As measured, unstrained PbO2 (P42/mnm) has a refractive index of 2.229. With DFT-r2SCAN, we obtain for beta-lead(IV) oxide ((001) biaxial strain, ε = +1%) a reflectance R at λ = 589 nm of 19.68 %, an index of refraction n for 589 nm light of 2.418, an extinction coefficient at 589 nm of 0.599, an index of refraction n for 193 nm light of 1.679 and an extinction coefficient at 193 nm of 0.823.
Calculations on alpha-selenium(IV) oxide (under uniaxial strain of -2.4% in the [100] direction) with PBE0 yield a calculated bandgap of 5.70 eV.
Calculations on Au7Ag2 (P-31m) with EAM (force field) yield a min. optical phonon freq. at Γ (imag. as negative) of 45.62 cm-1.
Calculations on NiN4H6O4 (C2/m) (at 6 gigapascals) with GAM (remark: doubtful) yield a hole eff. mass (directional harmonic avg.) of 7.367 m₀.
Calculations on LiTa3O8 (P2_1/c) with DFT-r2SCAN yield a min. optical phonon freq. at Γ (imag. as negative) of 48.78 cm-1, a mean electronic dielectric constant ε∞ of 4.692 and a static refractive index n(0) averaged over directions of 2.166.
Calculations on C9H10P2 (P2_1) with SCAN+rVV10 (remark: doubtful) yield a me* of 4.43 m₀.
Calculations on NbPt6Ga (P4/mmm) with DFT-PBEsol yield a density of states within about 0.2 eV of the Fermi energy of 0.334 states/eV per atom, a Voigt–Reuss–Hill shear modulus of 95.91 GPa, a Young's modulus (Voigt–Reuss–Hill average) of 256.2 GPa, a C11 of 360.9 GPa, a C12 of 214.3 GPa and a C13 of 208.9 GPa.
Calculations on Sr2ZnF6 (I4/mmm) with TPSS yield a calculated smallest direct gap of 6.027 eV.
Calculations on SmYCo (Immm) with DFT-PBEsol (remark: doubtful) yield a density of states within about 0.2 eV of the Fermi energy of 3.653 states/eV per atom, a spin polarization near EF of 77.92 % and a maximum site-projected spin moment of 5.540 Bohr magnetons.
Calculations on Ir2As3N (P2_1) (using the Ir2P3N cell parameters) with DFT-HSE06 yield a calculated smallest direct gap of 1.239 eV.
With DFT-r2SCAN, we obtain for Ag3AlF8 (C222) (under uniaxial strain of +2% in the [100] direction) a longest F bond length in the first coordination shell of 2.111 Å and an average Poisson strain of -0.580 %.
With DFT-PBEsol, we obtain for TiWRu3Co3 (P-4m2) (+1% biaxial strain in the (100) plane) a V/N of 12.6 A^3/atom.
Calculations on Rb2I3BrF2 (Amm2) (Amm2-ordered, unlike-pair fraction 0%) with DFT-r2SCAN (remark: doubtful) yield a hole eff. mass (directional harmonic avg.) of 1.030 m₀.
Measurements on Co2Si (Pnma) find a volume of 10.89 Å³/atom (diffraction). Calculations on dicobalt silicide (Fm-3m) with r2SCAN-L yield a V/N of 12.0 A^3/atom.
With DFT-r2SCAN, we obtain for Y3Ir (Cmcm) (at 8 GPa) a V/N of 24.3 A^3/atom.
With DFT-PBEsol, we obtain for GdAlH6 (R-3m) a V/N of 8.4 A^3/atom.